DFT results

Task: estimate the r2SCAN meta-GGA result for B2 N1 P1 [P3m1] (under biaxial strain of +1.5% in the (0001) plane).
Answer: hole mass (harmonic mean over directions) 0.314 m_e

Task: estimate the DFT (PBEsol) result for antifluorite Li2Te (remark: without LO-TO splitting).
Answer: highest zone-center phonon 307 cm⁻¹

Q: What does DFT-LDA give for Bi3 Sr1 [Pm-3m]?
A: The bulk modulus is 52 GPa.

Task: estimate the DFT (PBEsol) result for CsCl-type RuSi.
Answer: volume 12 Å³ per atom

When KBr (Fm-3m) is measured, the Poisson's ratio is 0.28 (polycrystal, 298 K), the longitudinal speed of sound is 3.051 km/s (rock salt, single crystal, 300 K, Hill average of single-crystal constants, ultrasonic pulse), the transverse speed of sound is 1.685 km/s (NaCl structure, polycrystal, derived from elastic constants and density, VRH average) and the Debye temperature is 173 K (from elastic constants).
Q: What does DFT (PBEsol) give for rock-salt KBr [Fm-3m]?
A: The highest zone-centre vibration of the computed cell is 122.8 cm⁻¹, the Poisson's ratio (Hill average) is 0.277, the longitudinal speed of sound in a polycrystal is 3.068 km/s, the transverse speed of sound in a polycrystal is 1.705 km/s and the elastic Debye temperature is 172.5 K.

Q: What does PET-OMAD-S (machine-learned potential) give for Cd1 O2 Zn1 [P-4m2] (remark: without LO-TO splitting)?
A: The highest zone-center phonon is 501 cm⁻¹.

Q: What does DFT (PBE) give for RuNbN2 [P-3m1]?
A: The calculated band gap is 0.0 eV.

Q: What does DFT (PBEsol) give for As1 Lu2 O8 V1 [I-4m2]?
A: The transverse speed of sound in a polycrystal is 2.994 km/s, the elastic Debye temperature is 428.1 K and the hole mass (harmonic mean over directions) is 5.658 m_e.

Task: estimate the DFT (PBEsol) result for O1 P2 Si2 [Cmc21].
Answer: volume 18 Å³ per atom

Task: estimate the DFT (PBEsol) result for ZrVGe2 [P4/mmm].
Answer: calculated band gap 0.0 eV

Task: estimate the DFT (PBE) result for Ga2PSb [P3m1] (on the lattice of Ga2PAs).
Answer: density of states within about 0.2 eV of the Fermi level 0.039 states/eV per atom

When Ti (P63/mmc) at ambient pressure is measured, the volume is 17.66 Å³/atom (diffraction).
Task: estimate the optB88-vdW result for α-Ti [P63/mmc] (at 1.5 GPa).
Answer: volume 17 Å³ per atom